Simulation summary

LuFe2Ge2 [I4/mmm] by r²SCAN -> modulus of elasticity in shear 55 GPa, Young's modulus 143 GPa
V2FeB2 [P4/mbm] by r²SCAN -> atomic volume 9.4 Å3/atom
Al3BO6 [P-1] by r²SCAN -> modulus of elasticity in shear 133.8 GPa, Young's modulus 333 GPa
MnPd₂F₆ [Pnnm] by r2SCAN+U -> net spin moment 0.00 Bohr magnetons per atom
dimanganese phosphide [P4/nmm] by r²SCAN -> atomic volume 12.7 Å3/atom; vs experiment: Mn2P (P-62m): volume 12.26 Å³/atom (diffraction)
Rb₂BrF [R3̄m] by r2SCAN+rVV10 -> atomic volume 29.6 Å3/atom
CsSbO₂ [C2/c] by r2SCAN+rVV10 -> heat of formation -1.68 eV per atom
KH2AsO4 [I4cm] by r2SCAN+rVV10 -> calculated direct gap E_g^dir 4.69 eV
BaPtSi [P213] by GGA-PBE -> atomic volume 25.1 Å3/atom
KUTaO₆ [P4/nmm] by r²SCAN -> heat of formation -3.04 eV per atom
BiCdO₃ [P2₁/c] by HSE -> calculated direct gap E_g^dir 2.32 eV
C15 GdPt₂ by GGA-PBE -> net spin moment 0.00 Bohr magnetons per atom; vs experiment: saturation moment per atom 2.26 μB
Ca₂RuH₆ [Fm3̄m] by r²SCAN -> net spin moment 0.00 Bohr magnetons per atom
dirubidium carbonate [Pnma] by r2SCAN+rVV10 -> heat of formation -1.93 eV per atom; vs experiment: Rb2CO3 (P21/c): formation enthalpy -269 kcal/mol, or -1.94 eV/atom (single crystal, 298 K)
palladium monosulfide [P4/mmm] by r2SCAN+rVV10 -> density 4.87 g/cm3, formation energy with respect to competing phases 367 meV per atom, cohesive energy 3.86 eV per atom, electronic DOS g(E_F) 0.57 per eV per atom; vs experiment: PdS (P42/m): density 6.7 g/cm³ (300 K), cohesive energy 724 kJ/mol, or 3.75 eV per atom (heats of formation)
RhTe6Cl3 [R-3c] by r2SCAN+rVV10 -> atomic volume 31.8 Å3/atom